Calculated properties

In₆WO₁₂ (R3̄) by DFT-PBEsol => volume 12 Å³ per atom [experiment: volume 12.19 Å³/atom (diffraction)]